Simulation summary

According to r2SCAN+rVV10+SOC, a V_Ti^× center in ordered Hf0.4Zr0.2Ti0.4S2 [P-3m1, trigonal] (45-atom supercell, referenced to the pure elements) (remark: doubtful: it includes the strain energy of another functional's geometry) has a formation energy E_f of 6.0 eV.
According to HSE06, the (010) surface plane of Ba4SbBr5 [C2/m, monoclinic] (4.9 Å thick layer) has a valence band maximum below the vacuum level of 4.1 eV.
At the TM level, a Li_Zn center in ordered Mg0.5Zn0.5O [I-42d, tetragonal] (doped with 25% lithium and biaxially strained by +0.75% in the (001) plane) shows a net spin magnetisation per cell of 0.987 Bohr magnetons and a largest local magnetic moment (spin contribution) of 0.128 Bohr magnetons.
According to PBEsol, a V_Pd^× center in Mg3YPd4 [P4/mmm, tetragonal] (supercell of 32 atoms) has a DOS within ~0.4 eV of E_F of 0.403 states/eV per atom.
According to r2SCAN+rVV10, a sheet of ZnMoO4 [C2/c] (2 layers) has a valence band maximum below the vacuum level of 8.0 eV.
According to PET-OMat-S (machine-learned potential), Sn substituting for Al in Y3CuAl3Si2 [P31m] (1 in 9) has a ΔE_sub of 0.5 eV.
According to r2SCAN+rVV10, Zr substituting for W in hexagonal WSi2 [P6222] (16.7% Zr) has a calculated energy of the lowest unoccupied state relative to the highest occupied state of 0.000 eV.
At the r2SCAN+rVV10 level, the (001) surface plane of CoSn4 [I41/acd, tetragonal] (17.3 Å thick layer) (remark: doubtful) shows a DOS within ~0.2 eV of E_F of 0.474 states/eV per atom.
According to r2SCAN, cubic antiperovskite Ba3SnO has an E_f of -1.6 eV/atom.
According to AM05, a neutral Ru vacancy (site 2 of 2) in BiRu2AlO6 [R3] (40-atom cell, from the pure elements) (remark: doubtful: it includes the strain energy of another functional's geometry) has a formation energy E_f of -1.5 eV.
At the r2SCAN level, silver metaborate [I-42d, tetragonal] shows a conduction-band effective mass of 0.48 m_0.
According to HSEsol, the (110) surface plane of Mg4RhNi [P4/mmm, tetragonal] (11.0 Å thick layer) has a DOS within ~0.2 eV of E_F of 0.341 states/eV per atom.
At the AM05 level, the (100) surface of Zn2Sn2GeO8 [C2/m] (5.2 Å film) (remark: doubtful: it includes the strain energy of another functional's geometry) shows a surface energy γ of 0.4 J m-2.
At the PBEsol+DMFT level, a V_Co^× center (next to 4 Al and 4 Hf) in HfCo3Al2 [P-3m1, trigonal] (supercell of 36 atoms) shows a largest local d moment surviving at long times in the paramagnet of 0.376 Bohr magnetons and a max. d-shell μ_inst of 1.421 Bohr magnetons.
According to PBEsol, the (11-20) surface plane of ordered Cd0.25Zn0.75S [R3m, rhombohedral] (5.8 Å thick layer) has a calculated E_g^dir of 2.334 eV. Experimentally, Cd0.25Zn0.75S (alloy, P63mc) has a band gap of 3.2 eV (film, optical absorption).
According to HSE06+D3, CdAt2 [R-3m, rhombohedral] has a conduction-band effective mass of 0.15 m_0.
According to PET-OMat-S (machine-learned potential), Ge substituting for Si in CdZn3Si2O8 [Imm2] (1 in 4) has a ΔE_sub of 2.6 eV.
According to MACE-MPA-0 (machine-learned potential), V3W3Mo [P-1, triclinic] has a B_0 of 285 GPa.
At the SCAN level, Re substituting for Ge in pyrite-type GeN2 [Pa-3] (1 in 8) shows a net spin magnetisation per cell of 3 Bohr magnetons and a largest local magnetic moment (spin contribution) of 2.378 Bohr magnetons.
According to PBEsol, the (010) surface of Mg2AgInS4 [Cm] (8.1 Å film) has a surface energy γ of 0.5 J m-2.
At the HISS level, the (11-20) surface of Sn2Ge3SeTe4 [R3m] (8.7 Å film) shows a calculated electronic band gap of 1.3 eV.
According to optB88-vdW, a V_Ga^× center (site 4 of 4) in Ga3As2Sb [R3, rhombohedral] (supercell of 24 atoms) (remark: doubtful: the moment doesn't fit the electron count, so bands are partly filled on this k-mesh) has a net spin magnetisation per cell of 1.179 Bohr magnetons and a largest local magnetic moment (spin contribution) of 0.103 Bohr magnetons.
According to r2SCAN, the (001) surface of NiAu2 [C2/m] (6.7 Å film) (remark: doubtful: it includes the strain energy of another functional's geometry) has a surface energy γ of 1.0 J m-2.
At the r2SCAN level, Ni9InSb2 [P4/mmm] shows a length of lattice vector a of 3.691 Å and a lattice constant c of 11.06 Å.